First-principles data

[PBE] monoclinic Y2Co17C (space group C2/m): a-axis length = 9.422 Å, lattice parameter b = 8.416 Å, lattice constant c = 6.260 Å, angle β between the conventional lattice vectors a and c = 98.70 degrees
[PBEsol] In3As2Sb (space group P3m1): a-axis length = 4.409 Å, lattice constant c = 10.81 Å, crystallographic density Dx = 5.620 g/cm^3, ⟨dNN⟩ = 2.665 Å
[r²SCAN] tetragonal Sr2BiTaO6 (space group P4/mmm): a-axis length = 4.243 Å, lattice constant c = 8.495 Å, crystallographic density Dx = 7.179 g/cm^3, ⟨dNN⟩ = 2.230 Å
[PBE+U] EuPdIn (space group Pnma): a-axis length = 7.557 Å, lattice parameter b = 4.598 Å, lattice constant c = 8.611 Å [measured: a = 7.474, b = 4.464, c = 8.529 Å (diffraction, on the paper's own axes)]
[r²SCAN] cubic perovskite barium titanium oxide: a-axis length = 3.994 Å, crystallographic density Dx = 6.077 g/cm^3, ⟨dNN⟩ = 2.162 Å, min. Ti–1NN distance = 1.997 Å, longest Ti bond length in the first coordination shell = 1.997 Å [measured: a = 4.01 Å (cubic perovskite, just above 120 C), density 6.02 g/cm³ (cubic)]
[PBE+U] MgGdCu5 (space group Pnma): a-axis length = 8.247 Å, lattice parameter b = 5.092 Å, lattice constant c = 10.52 Å
[PBE+U] CoWO3F (space group P21/c): a-axis length = 4.622 Å, lattice parameter b = 5.035 Å, lattice constant c = 12.61 Å, angle β between the conventional lattice vectors a and c = 108.3 degrees
[r²SCAN] trigonal PbMgSe2 (space group P3m1), at 2 GPa: a-axis length = 4.184 Å, lattice constant c = 8.037 Å, crystallographic density Dx = 5.308 g/cm^3, ⟨dNN⟩ = 2.626 Å, mean distance between the magnesium site and the 4 closest atoms = 2.548 Å